{"compound": "Hf2SnO5", "space_group": "Pmmn", "method": "r²SCAN", "calculated minimum direct band gap [eV]": 2.68}
{"compound": "ZnSbO2Cl", "space_group": "P21/m", "method": "r2SCAN+rVV10", "calculated minimum direct band gap [eV]": 3.53}
{"compound": "ScGaO3", "space_group": "Pnma", "method": "HSE", "calculated minimum direct band gap [eV]": 6.22}
{"compound": "Cd2OS", "space_group": "I-42d", "method": "HSE", "calculated minimum direct band gap [eV]": 1.32, "calculated electronic band gap Eg with SOC included [eV]": 1.32}
{"compound": "CdGeP2 chalcopyrite", "method": "HSE", "calculated minimum direct band gap [eV]": 1.74, "calculated electronic band gap Eg with SOC included [eV]": 1.74, "expt.": "band gap = 1.72 eV (chalcopyrite, 300 K, direct, undoped), band gap = 1.8 eV (0 K)"}
{"compound": "Lu2ZrO5", "space_group": "Cmcm", "method": "HSEsol", "calculated minimum direct band gap [eV]": 5.86, "theoretical density [g/cm^3]": 7.38, "energy relative to the most stable decomposition products [meV/atom]": 37}
{"compound": "α-LiGaO2", "space_group": "R-3m", "method": "HSE", "calculated minimum direct band gap [eV]": 6.08, "calculated electronic band gap Eg with SOC included [eV]": 5.88, "expt.": "LiGaO2 (Pna21): band gap = 5.2 eV, band gap = 5.6 eV (powder, optical band gap)"}
{"compound": "La3NdHf4O14", "space_group": "R-3m", "method": "HSE", "remark": "4f levels left out", "calculated minimum direct band gap [eV]": 5.85}
{"compound": "chalcopyrite CuBS2", "method": "HSE", "calculated minimum direct band gap [eV]": 2.76, "expt.": "optical gap = 3.61 eV (at an unstated temperature, by diffuse reflectance, on a powder)"}
{"compound": "Na4TeO5", "space_group": "P-1", "method": "r2SCANh", "calculated minimum direct band gap [eV]": 4.05, "theoretical density [g/cm^3]": 4.14, "energy relative to the most stable decomposition products [meV/atom]": -81}
{"compound": "Rb3AlO3", "space_group": "C2/m", "method": "HSE", "calculated minimum direct band gap [eV]": 4.29, "calculated electronic band gap Eg with SOC included [eV]": 4.29}
{"compound": "CuAlSeS", "space_group": "I212121", "method": "HSE", "calculated minimum direct band gap [eV]": 2.63, "calculated electronic band gap Eg with SOC included [eV]": 2.61}